Simulation summary

[r²SCAN] ordered SnS0.2Te0.8 (No. 12), neutral oxygen interstitial defect (O(i)), supercell of 30 atoms: theoretical widest gap near the Fermi level = 0.211 eV, theoretical gap between filled and empty levels = 0.000 eV
[HSE] LuTaO4 (No. 14): theoretical widest gap near the Fermi level = 5.440 eV, theoretical gap between filled and empty levels = 5.440 eV
[HSE] Cd5Zn3SSe7 (No. 160): theoretical widest gap near the Fermi level = 1.583 eV, theoretical gap between filled and empty levels = 1.583 eV
[r²SCAN] GaAl2P2As (No. 119), lead-for-aluminum substitution (Pb(Al)), Pb doping level: 10%: theoretical widest gap near the Fermi level = 1.143 eV, theoretical gap between filled and empty levels = 0.238 eV
[HSE] β-B3Si, cobalt-for-boron substitution (Co(B)) (site 4 of 4), substituted fraction x = 1/48: theoretical widest gap near the Fermi level = 1.705 eV, theoretical gap between filled and empty levels = 1.705 eV; vs measured: undoped B3Si (Imma): band gap 2.0 eV (diffuse reflectance)
[r²SCAN] CuMoO4-III (P-1), Sb substituting for Cu, 1 in 4 (remark: not the ground state): theoretical widest gap near the Fermi level = 0.345 eV, theoretical gap between filled and empty levels = 0.345 eV
[GGA-PBEsol] K2Sn2S5 (No. 15), selenium-for-sulfur substitution (Se(S)) (site 1 of 3), substituted fraction x = 1/20: theoretical widest gap near the Fermi level = 1.443 eV, theoretical gap between filled and empty levels = 1.443 eV; vs measured: undoped K2Sn2S5 (monoclinic, C2/c): band gap 2.36 eV
[optB88-vdW] SbSe11Cl6 (Cm), far pair (remark: doubtful: the cells may differ in a second way, such as a distortion that only some of them made, so their differences needn't come from the stated change): theoretical widest gap near the Fermi level = 0.244 eV, theoretical gap between filled and empty levels = 0.244 eV
[CAM-B3LYP] GeSb2Te4 (No. 160), zinc-for-germanium substitution (Zn(Ge)), substituted fraction x = 1/4: theoretical widest gap near the Fermi level = 2.715 eV, theoretical gap between filled and empty levels = 2.715 eV
[r²SCAN+D3(BJ)] CuSiO3 (No. 51), vanadium-for-copper substitution, V doping level: 25% (remark: not the ground state; doubtful): theoretical widest gap near the Fermi level = 0.877 eV; vs measured: undoped CuSiO3 (dehydrated dioptase, R-3): band gap 3.52 eV (powder, 300 K, UV-VIS reflectance)
[DFT-LDA] CrSeBr (No. 156), neutral vacancy on the selenium sublattice (V(Se)), supercell of 27 atoms: theoretical widest gap near the Fermi level = 0.421 eV, theoretical gap between filled and empty levels = 0.000 eV
[TPSSh] InGaSe3 (No. 12), mercury-for-gallium substitution (Hg(Ga)), substituted fraction x = 1/6: theoretical widest gap near the Fermi level = 0.791 eV, theoretical gap between filled and empty levels = 0.000 eV
[SG4] Cd2Zn3SSe4 (No. 5): theoretical widest gap near the Fermi level = 0.936 eV, theoretical gap between filled and empty levels = 0.936 eV
[r²SCAN50] CaV2O5 (No. 59), lanthanum-for-calcium substitution (La(Ca)), substituted fraction x = 1/4: theoretical widest gap near the Fermi level = 2.855 eV, theoretical gap between filled and empty levels = 2.806 eV, net spin moment of the cell = 1 μB, largest spin moment on one atom = 1.213 μB
[EV93] TlSe-type KInS2, neutral hydrogen interstitial defect (H(i)), supercell of 32 atoms: theoretical widest gap near the Fermi level = 2.449 eV, theoretical gap between filled and empty levels = 0.000 eV
[HSE] MgMn2Cl6 (No. 12) (remark: not the ground state): theoretical widest gap near the Fermi level = 4.656 eV, theoretical gap between filled and empty levels = 4.656 eV, largest spin moment on one atom = 4.612 μB